As measured, unstrained ZnS (zincblende, F-43m) has an electron mass of 0.34 m_e (average mass at zone centre). We ran PBE+D4+U on zinc-blende ZnS (uniaxially strained by +2% along [110]) and found that its electron effective mass is 0.19 m_e.
Experimentally, Cu2O (Pn-3m) has an electron mass of 0.99 m_e (cuprite, polaron mass, before polaron correction). When cuprite Cu2O is calculated with PBE+D3, the electron effective mass is 0.95 m_e.
When MgZnO2 [P-6m2, no. 187] (under biaxial strain of -3% in the (0001) plane) is calculated with PBE, the electron effective mass is 0.25 m_e.
When Na2Se [Fm-3m, no. 225] (lattice fixed to that of Na2S) is calculated with PBE+D3(BJ), the electron effective mass is 0.24 m_e.
We ran WC on LaYO3 [P3m1] (at 6 GPa) and found that its electron effective mass is 1.00 m_e.
We ran PBEsol on minrecordite (CaZnC2O6) and found that its electron effective mass is 1.02 m_e.
When Rb4ICl3 [Pm-3m, no. 221] is calculated with revPBE, the electron effective mass is 0.42 m_e.
When Cs3RbH4 [Pm-3m, no. 221] is calculated with PBE+D4, the electron effective mass is 0.48 m_e.
We ran PBE+D3 on zinc-blende BN (under biaxial strain of +2% in the (110) plane) and found that its electron effective mass is 0.39 m_e.
We ran PBEsol on calcite-type MgCO3 (under biaxial strain of +0.5% in the (0001) plane) and found that its electron effective mass is 1.17 m_e.
In the lab, KTaO3 (Pm-3m) shows an electron mass of 0.8 m_e (perovskite, density-of-states, Seebeck coefficient). When KTaO3 [Pm-3m, no. 221] is calculated with SCAN, the electron effective mass is 0.42 m_e.
When unstrained CdTe (zincblende, F-43m) is measured, the electron mass is 0.1 m_e (300 K). When zinc-blende CdTe [F-43m] (-0.5% biaxial strain in the (001) plane) is calculated with GLLB-SC, the electron effective mass is 0.09 m_e.
We ran PBEsol+D3 on Li3Sb [Fm-3m] (-1.6% uniaxial strain along [110]) (remark: doubtful: the result may have an error that comes from the set-up or the analysis) and found that its electron effective mass is 0.36 m_e.
Experimentally, TiO2 (anatase, I41/amd) at ambient pressure has an electron mass of 1 m_e (single crystal). When anatase (TiO2) (at p = 2.5 GPa) is calculated with LDA, the electron effective mass is 0.50 m_e.
In the lab, CdS (P63mc) shows an electron mass of 0.2 m_e (300 K). When wurtzite CdS [P63mc] is calculated with LDA, the electron effective mass is 0.10 m_e.
When zinc-blende BAs (under biaxial strain of +0.8% in the (111) plane) is calculated with PBE, the electron effective mass is 0.30 m_e.
We ran r2SCAN on löllingite (FeAs2) (uniaxially strained by -1.5% along [100]) and found that its electron effective mass is 1.45 m_e.
When B2NP [P-4m2, no. 115] is calculated with PBE, the electron effective mass is 0.30 m_e.
As measured, InGaP2 (alloy, F-43m) has an electron mass of 0.092 m_e (film, optically detected cyclotron resonance). We ran PBEsol on CuAu-ordered InGaP2 [P-4m2] and found that its electron effective mass is 0.08 m_e.
When MgCd2Te3 [P3m1, no. 156] is calculated with PBE, the electron effective mass is 0.10 m_e.
When rock-salt NaF (uniaxially strained by -2% along [110]) is calculated with PBE+D3, the electron effective mass is 0.56 m_e.
We ran revTPSS on Cd2SSe [P-4m2, no. 115] (under biaxial strain of -0.8% in the (001) plane) and found that its electron effective mass is 0.10 m_e.
When NaNO2 [Imm2, no. 44] (under biaxial strain of -0.5% in the (010) plane) is calculated with PBEsol, the electron effective mass is 2.81 m_e.
When KZnP [P-6m2, no. 187] (lattice fixed to that of KZnAs) is calculated with AM05, the electron effective mass is 0.09 m_e.